Q: What does r²SCAN+D3(BJ) give for 2Ha-TaSe2 (-1.6% uniaxial strain along [1-100]) (remark: without LO-TO splitting)?
A: The ω_max(Γ) is 270 cm⁻¹.

Q: What does PBEsol give for hexagonal KBC (space group P-6m2, #187) (remark: without LO-TO splitting)?
A: The ω_max(Γ) is 968 cm⁻¹.

In the lab, unstrained In2O3 (cubic bixbyite, Ia-3) shows a highest zone-centre phonon of 628 cm⁻¹ (powder, 300 K, Raman scattering).
Task: estimate the PET-OMat-S (machine-learned potential) result for In2O3 (space group Pbcn) (+1.5% biaxial strain in the (010) plane) (remark: without LO-TO splitting).
Answer: ω_max(Γ) 560 cm⁻¹

As measured, BaO (Fm-3m) at ambient pressure has a highest zone-centre phonon of 146 cm⁻¹ (infrared TO mode).
Task: estimate the r²SCAN result for rock salt BaO (at 1 GPa) (remark: without LO-TO splitting).
Answer: ω_max(Γ) 112 cm⁻¹

Q: What does PBEsol give for monoclinic BaSrBi2O2Te3 (space group Cm, #8) (remark: without LO-TO splitting)?
A: The ω_max(Γ) is 486 cm⁻¹.

In experiments on GaSb (F-43m), the highest zone-centre phonon is 226 cm⁻¹ (by Raman scattering, on a bulk sample).
Task: estimate the BLYP result for GaSb (+4.5% shear strain between [110] and [001]) (remark: without LO-TO splitting).
Answer: ω_max(Γ) 197 cm⁻¹

Task: estimate the r²SCAN result for Li2NaNbSe4 (space group I-42m) (remark: doubtful: it relaxed to a cell whose proportions differ from the given one's by over 8%; without LO-TO splitting).
Answer: ω_max(Γ) 349 cm⁻¹

Q: What does HISS give for tetragonal Sr2PtAu (space group P4/mmm, #123) (remark: without LO-TO splitting)?
A: The ω_max(Γ) is 156 cm⁻¹.